DFT results

crystal & symmetry & case & method & remark & cell volume per atom [Å³/atom] & observed \\
\hline
monoclinic VAu4 & C2/m & ε_biax = -0.8% in the (001) plane & HSE06 & - & 17 & - \\
orthorhombic LiSiNO & Pmmn & - & PBEsol & - & 8 & - \\
cubic Ta3Ni & Pm-3n & - & PBEsol & - & 16 & - \\
tetragonal Ca2Ni4AgSb3 & P-4m2 & - & LDA & - & 18 & - \\
tetragonal BaRu2SiP & I4mm & -1% uniaxial deformation along [001] & HSE06 & - & 20 & - \\
cubic Ni2AuBi & F-43m & - & MACE-MPA-0 (machine-learned potential) & - & 17 & - \\
hexagonal Cr3AlN2 & P63/mmc & - & SevenNet-l3i5 (machine-learned potential) & - & 11 & - \\
Y4AsP2Sb & Imma & Imma order with 62% unlike pairs & PBEsol & - & 24 & - \\
orthorhombic CaScAl4 & Pmma & - & PBEsol & - & 19 & - \\
tetragonal Nb2Fe2In & P4/mbm & - & PBEsol & - & 15 & - \\
cubic TiFeCoIn & F-43m & - & PBEsol & - & 13 & - \\
TaNb2Cu2Al7 & Cm & - & SevenNet-0 (machine-learned potential) & - & 16 & - \\
monoclinic C24H16S2 & P21/c & external pressure of 2 GPa & HSE06+D3 & - & 9 & C24H16S2 (P21/c) at ambient pressure: volume = 10.14 Å³/atom (293 K, diffraction) \\
rhombohedral SrCaIr3Rh & R-3m & - & PBEsol & - & 18 & - \\
tetragonal Fe7Pt & I4/mmm & - & r2SCAN & - & 12 & - \\
Mg3BN3 & P4/mmm & +2% biaxial strain in the (001) plane & r2SCAN & - & 11 & unstrained Mg3BN3 (P63/mmc): volume = 12.46 Å³/atom (diffraction) \\
tetragonal Pt2Cu3 & I4/mmm & - & PBEsol & - & 13 & - \\
trigonal Ga5Al3Se7S & P3m1 & external pressure of 1 GPa & r²SCAN+D3(BJ) & - & 23 & - \\
orthorhombic CoPtNi2Si5 & Imm2 & ε_biax = +1.5% in the (001) plane & r2SCAN & - & 13 & - \\
tetragonal LaMnNP & P4/nmm & ferromagnetically ordered & PBEsol & - & 14 & - \\
orthorhombic Pt6Ag2Zn & Fmmm & ε_biax = +2.4% in the (001) plane & HSE06 & - & 16 & - \\
triclinic C16H8N2 & P-1 & external pressure of 0.5 GPa & r²SCAN+D3(BJ) & - & 10 & C16H8N2 (P-1) at ambient pressure: volume = 10.38 Å³/atom (103 K, diffraction) \\
monoclinic C4H7BrINTe2 & Cc & - & PBEsol & - & 16 & - \\
trigonal InCuTiCl6 & P312 & ε_biax = +0.75% in the (0001) plane & PET-OMAD-S (machine-learned potential) & - & 25 & - \\
Sb4Te3 & R-3m & -4.5% uniaxial strain along [11-20] & LDA & doubtful: it relaxed to a cell whose proportions differ from the given one's by over 8% & 30 & - \\
orthorhombic SbPOCl8 & Pnma & external pressure of 1 GPa & PET-OMat-S+D3(BJ) (machine-learned potential) & - & 25 & SbPOCl8 (Pnma) at ambient pressure: volume = 26.86 Å³/atom (diffraction) \\
Ti2VMoS8 & Pmm2 & - & rev-vdW-DF2 & - & 18 & - \\
tetragonal TaNb4W5 & P4/mmm & - & PBEsol & - & 16 & - \\
orthorhombic Ga2SbP & Pmc21 & - & HSE06 & - & 24 & - \\
rhombohedral PdPt2Sb2 & R-3m & +2% uniaxial deformation along [11-20] & r2SCAN & - & 20 & - \\
Zr2VS4Se2 & P3m1 & at 4 GPa & rev-vdW-DF2 & - & 20 & - \\
rhombohedral AgBiTe2 & R3m & - & PET-OMAD-S (machine-learned potential) & - & 36 & AgBiTe2 (P-3m1): volume = 29.89 Å³/atom (diffraction) \\